Computed values

With PET-OMAD-S (machine-learned potential), we obtain for ZrNi5 in Cmmm a lowest optical phonon at the zone centre (negative if imaginary) of 136.6 cm⁻¹.
With DFT-LDA, we obtain for LaPd$_2$Al$_3$ in P6/mmm, hexagonal a volume of 17.8 Å³ per atom. When it is measured, the volume is 18.51 Å³/atom (diffraction).
With optB88-vdW, we obtain for L10 TaIr an elastic Debye temperature of 314.6 K.
Calculations on CoPdCu$_2$N in P4/mmm, tetragonal (-3% biaxial strain in the (001) plane) with r2SCAN meta-GGA yield a volume of 11.0 Å³ per atom.